formula & symmetry & case & method & volume [Å³ per atom] & observed \\
\hline
SiSe2 & P63/mmc & - & rev-vdW-DF2 & 20.4 & SiSe2 (Ibam): volume 28.28 Å³/atom (diffraction) \\
rhombohedral CrTe₂F & R3̄m, rhombohedral & - & PET-OMat-S (machine-learned potential) & 28.5 & - \\
tetragonal CrPt₇ & I4/mmm, tetragonal & - & DFT-PBEsol & 14.7 & - \\
cubic Mg₃Cu₃As₄ & P4̄3m, cubic & - & DFT (r2SCAN) & 19.7 & - \\
tetragonal VRuCo₂ & P4/mmm, tetragonal & - & AM05 & 11.3 & - \\
cubic Pt₃Cd₇ & Im3̄m, cubic & - & DFT-PBEsol & 20.5 & - \\
rhombohedral SnPb₄Se₅ & R3̄m, rhombohedral & -1.2% uniaxial strain along [1-100] & DFT-PBEsol & 27.9 & - \\
tetragonal Be₂SnPbP₄ & I4̄, tetragonal & - & PET-OMAD-S (machine-learned potential) & 20.0 & - \\
orthorhombic Sn₅STe₄ & Imm2, orthorhombic & - & DFT-PBEsol & 30.1 & - \\
monoclinic Fe₂S₃N & C2/m, monoclinic & C2/m order with 0% unlike pairs & PET-OMat-S (machine-learned potential) & 12.8 & - \\
rhombohedral PtNi & R3̄m, rhombohedral & spins ferromagnetic & DFT-PBEsol & 13.0 & - \\
monoclinic NiAg₂Cu₂Al₅ & Cm, monoclinic & - & PET-OMat-S (machine-learned potential) & 15.2 & - \\
rhombohedral Ni₄GeS₄Se & R3m, rhombohedral & - & DFT-PBEsol & 13.9 & - \\
body-centered cubic yttrium & - & at 2 GPa & MS2 & 31.8 & Y (P63/mmc) at ambient pressure: volume 33.01 Å³/atom (diffraction) \\
carbon dioxide-I & - & - & vdW-DF-cx & 14.0 & volume 14.82 Å³/atom (150 K, diffraction) \\
4H-zinc monosulfide & P6₃mc, hexagonal & +2% uniaxial strain along [0001] & SevenNet-l3i5 (machine-learned potential) & 20.5 & unstrained ZnS (4-layer polytype, P63mc): volume 19.81 Å³/atom (diffraction) \\